C20H6F10N2 (P-1): calculated and measured properties

### Volume
| source | value | notes |
|---|---|---|
| r²SCAN+rVV10 | 10.44 Å³/atom | calculated |
| lab | 11.36 Å³/atom | 293 K, diffraction |